Simulation summary

We ran r2SCAN+U on BaCeI2Br2 in C2/c and found that its volume is 38 Å³ per atom. When LaHfNbO$_{6}$ in P-31c is calculated with r²SCAN, the volume is 14 Å³ per atom. When SrPtAs in P-6m2 is calculated with r²SCAN, the volume is 24 Å³ per atom. When CsHgIrF$_{6}$ in P312 is calculated with r²SCAN, the volume is 21 Å³ per atom. When Pd3GeSe in Pmc21 is calculated with r²SCAN, the volume is 18 Å³ per atom. When Pd$_{6}$InTe$_{2}$ in P-62m is calculated with r²SCAN, the volume is 18 Å³ per atom. Experimentally, C6H12O4S (P21) has a volume of 8.27 Å³/atom (273 K, diffraction). We ran r2SCAN+rVV10 on C$_{6}$H$_{12}$O$_{4}$S in P2$_{1}$ and found that its volume is 8 Å³ per atom. Experiment gives C4HCl2NO2 (P21/c) a volume of 14.92 Å³/atom (298 K, diffraction). When C4HCl2NO2 in P21/c is calculated with r2SCAN+rVV10, the volume is 14 Å³ per atom. We ran r²SCAN on KMnTc$_{2}$O$_{8}$ in P-3m1 and found that its volume is 17 Å³ per atom. When KTlW$_{2}$O$_{8}$ in C2/c is calculated with r²SCAN, the volume is 13 Å³ per atom. When Y3NiGa5 in P-62m is calculated with r²SCAN, the volume is 19 Å³ per atom. Measurements on EuNi5In (R-3m) find a volume of 14.70 Å³/atom (293 K, diffraction). When EuNi$_{5}$In in R-3m is calculated with r²SCAN, the volume is 14 Å³ per atom. We ran r²SCAN on MgTiRhIn in P4mm and found that its volume is 18 Å³ per atom. When C$_{15}$H$_{8}$Cl$_{4}$N$_{2}$O in P-1 is calculated with r2SCAN+rVV10, the volume is 12 Å³ per atom. In the lab, SiO2 (P3221) shows a volume of 12.55 Å³/atom (diffraction). We ran r²SCAN on SiO2 in Cmcm and found that its volume is 19 Å³ per atom. When MgPtCu$_{4}$ in F-43m is calculated with r²SCAN, the volume is 13 Å³ per atom. We ran r2SCAN+rVV10 on Fr$_{2}$PtS$_{2}$ in Immm and found that its volume is 30 Å³ per atom. We ran r²SCAN on Hf$_{5}$Co$_{4}$Cu in P4/mmm and found that its volume is 16 Å³ per atom. When Hf2CuAs3 in P-4m2 is calculated with r²SCAN, the volume is 18 Å³ per atom. We ran r²SCAN on UNF in P4/nmm and found that its volume is 15 Å³ per atom. When Mg$_{4}$ZnGa$_{5}$ in P4/mmm is calculated with r²SCAN, the volume is 18 Å³ per atom. When LaHI$_{2}$ in R3m is calculated with r2SCAN+rVV10, the volume is 30 Å³ per atom. We ran r²SCAN on Pt$_{5}$AlSb in P4/mmm and found that its volume is 17 Å³ per atom. We ran r²SCAN on CaGa$_{2}$SiN$_{4}$ in I-42m and found that its volume is 12 Å³ per atom. Measurements on Y5Sn3 (P63/mcm) find a volume of 28.03 Å³/atom (diffraction). We ran r²SCAN on Y$_{5}$Sn$_{3}$ in I4/mcm and found that its volume is 28 Å³ per atom. We ran r2SCAN+rVV10 on Ba7Al4Bi9 in Pmmn and found that its volume is 37 Å³ per atom. We ran r2SCAN+U on Rb$_{2}$SrPuBr$_{6}$ in P2$_{1}$/c and found that its volume is 39 Å³ per atom. When NiSCl in Pmmn is calculated with r2SCAN+rVV10, the volume is 18 Å³ per atom. We ran r²SCAN on Ni$_{2}$Pt in Immm and found that its volume is 12 Å³ per atom. We ran r²SCAN on Ba$_{4}$Cu$_{3}$Si$_{20}$ clathrate and found that its volume is 20 Å³ per atom. We ran r²SCAN on PdZn11In in C2/m and found that its volume is 16 Å³ per atom. We ran r2SCAN+rVV10 on Y$_{2}$GeSe$_{4}$ in Fd-3m and found that its volume is 29 Å³ per atom.